DFT results

## CuS2TaO7 (Cmcm)
GW (G₀W₀@PBE) results
computed energy gap: 2.47 eV

## Ti2PtNiCu2Al2 (P-4m2)
rVV10 results
computed energy gap: 0.00 eV

## LaZn3Al (I4mm)
HSE results
computed energy gap: 0.00 eV

## AuAgBr5 (C2/m), +1.6% biaxial strain in (100), no Poisson relaxation
HSE06+D3(BJ) results
computed energy gap: 0.00 eV

## chalcopyrite CuBS2, shear strain of +2.25% between the [110] and [001] directions
HSE results
computed energy gap: 2.76 eV
measured: CuBS2 (I-42d): optical gap = 3.61 eV (at an unstated temperature, by diffuse reflectance, on a powder)

## Be2SnGeSb4 (I-4)
HSE results
computed energy gap: 0.56 eV

## C10H6S2 (P-1), pressure: 0.5 GPa
HSE06+D3 results
computed energy gap: 3.27 eV

## gamma-GaSe (R3m), +0.8% uniaxial strain along [1-100]
DD-r2SCANH results
computed energy gap: 2.03 eV
measured: unstrained GaSe (R3m): band gap = 2.0 eV

## C5H3I2N (Fmm2)
PBEsol0 results
computed energy gap: 4.80 eV

## Cd2Ge2Sb3P (C2)
HISS+SOC results
computed energy gap: 0.51 eV

## PbZnSSe (P63mc)
TASK results
computed energy gap: 2.31 eV

## YSc2S3 (P-3m1), -3% uniaxial strain along [11-20]
mTASK results
computed energy gap: 0.00 eV

## VMnSe5 (P21/m)
HSE results
computed energy gap: 0.00 eV

## C14H10N4S4 (C2/m), -1.2% uniaxial strain along [001]
HISS results
computed energy gap: 0.00 eV

## SrLaPt2P2 (P-3m1), biaxially strained by +2% in the (0001) plane
HSE results
computed energy gap: 0.00 eV

## Gd3Ga5O12 garnet
HSE12s results
computed energy gap: 5.46 eV
measured: band gap = 5.66 eV (single crystal, spectroscopic ellipsometry and transmittance)